| formula | space group | case | measured | theory | remark | result |
|---|---|---|---|---|---|---|
| CoNi3Cu2 | P-3m1 | - | - | PET-OMat-S (machine-learned potential) | - | frequency of the lowest Γ-point optical mode (negative values denote imaginary frequencies) 111.2 1/cm |
| SnGeTe4 | P-42c | - | - | MACE-MPA-0 (machine-learned potential) | - | E_form -0.1 eV/atom |
| Cr2Br7Cl | Cm | on the lattice of Mo2Br7Cl | - | rVV10 | - | calculated E_gap 0.0 eV |
| Ti6CrNi5 | #65 | - | - | DFT (r2SCAN) | - | E_form -0.3 eV/atom |
| In2Ga3Al3As8 | P3m1 | - | - | hybrid DFT (HSE06) | - | cell volume per atom 24 Å³/atom |
| Hf2FeIn | #123 | - | - | RPA@r²SCAN | doubtful: it includes the strain energy of another functional's geometry | E_form -0.2 eV/atom |
| CeNiCd | #189 | - | - | SevenNet-l3i5 (machine-learned potential) | - | cell volume per atom 21 Å³/atom |
| Sc3As2Se | #164 | on the lattice of Sc3As2S | - | DFT (r2SCAN) | - | average nearest-neighbor distance ⟨dNN⟩ 2.673 Å; average Se-site bond length (6 nearest neighbors) 2.760 Å |
| Pb3As2O8 | #12 | - | Pb3As2O8 (P21/c): refractive index 2.14 (at 589 nm) | HSE06+BSE | - | ground-state direct-exciton binding energy 0.489 eV; 589 nm refractive index with excitonic contributions included 2.323 |
| MnSe | #164 | - | - | LDA (VWN) | - | maximum spin magnetic moment on a single atom 3.890 Bohr magnetons |
| Ba3N2 | #164 | - | Ba3N2 (phase not stated): formation enthalpy -90.7 kcal/mol (298 K) | PET-OMat-S (machine-learned potential) | - | E_form -0.4 eV/atom |
| MoRuCo | Amm2 | +1% biaxial strain in the (001) plane | - | DFT (r2SCAN) | - | cell volume per atom 13 Å³/atom |
| BeTe | #216 | -0.8% biaxial strain in the (111) plane | unstrained BeTe (F-43m): smallest direct gap 4.1 eV (298 K) | mBJ | - | calculated lowest direct band-gap energy E_dir 4.053 eV |
| NbRu4Al3 | I41/amd | - | - | DFT (PBEsol) | - | cell volume per atom 14 Å³/atom |
| SiC | P3m1 | -2% uniaxial strain along [1-100] | unstrained SiC (24-layer polytype, R3m): volume 10.37 Å³/atom (diffraction) | PET-OMAD-S (machine-learned potential) | - | cell volume per atom 10 Å³/atom |
| Li2CdSiS2Se2 | Fmm2 | - | - | BEEF-vdW | - | E_onset (α = 10 μm⁻¹) 2.978 eV; 589 nm reflectivity 20.18 %; index of refraction at 589 nm 2.631; imaginary part of the refractive index at 589 nm 0.011; index of refraction at 193 nm 2.381; imaginary part of the refractive index at 193 nm 1.324 |